DFT results

crystal, symmetry, system, functional, V/N [Å3/atom], measured
YInN2, P-3m1, at 8 GPa, PBEsol, 12.9, -
SrAg₂Si₂, I4/mmm, -, PET-OMat-S (machine-learned potential), 20.5, volume 20.11 Å³/atom (diffraction)
NaCl-type NaH, -, -, MACE-MPA-0 (machine-learned potential), 14.4, volume 14.53 Å³/atom (diffraction)
TaNb₂N₃, P-6m2, (0001) plane strained biaxially by +1.5%, r²SCAN, 11.1, -
fcc Pd, -, -, r2SCAN+rVV10, 14.8, volume 14.75 Å³/atom (diffraction)
TiTaRu₂, P2/m, -, PET-OMat-S (machine-learned potential), 15.9, -
double perovskite Ba₂FeMoO₆, Fm-3m, P = 4.5 GPa, PBE, 13.0, Ba2FeMoO6 (Fm-3m) at ambient pressure: volume 13.13 Å³/atom (diffraction)
LiMnAs, P4/nmm, -, PBE, 16.8, -
Al2InN3, Cmc21, -, PBE, 12.2, -
TiTa₂Al₉, Fmmm, -, PBEsol, 15.6, -
TaNbC2, C2/c, -, PBEsol, 11.0, -
CdHfO₃, R3c, -, vdW-DF2, 13.8, -
ScBi2FeO6, R3, -, PBE, 13.6, -
WMoN2, Pmm2, +2% biaxial strain in the (010) plane, PBE, 10.6, -
ordered GaAs₀.₈Sb₀.₂, Imm2, (010) plane strained biaxially by +1%, CHGNet 0.3.0 (machine-learned potential), 25.1, -
La₂LuAlO₆, C2/m, -0.8% [001] uniaxial strain, PBE+D3, 12.8, -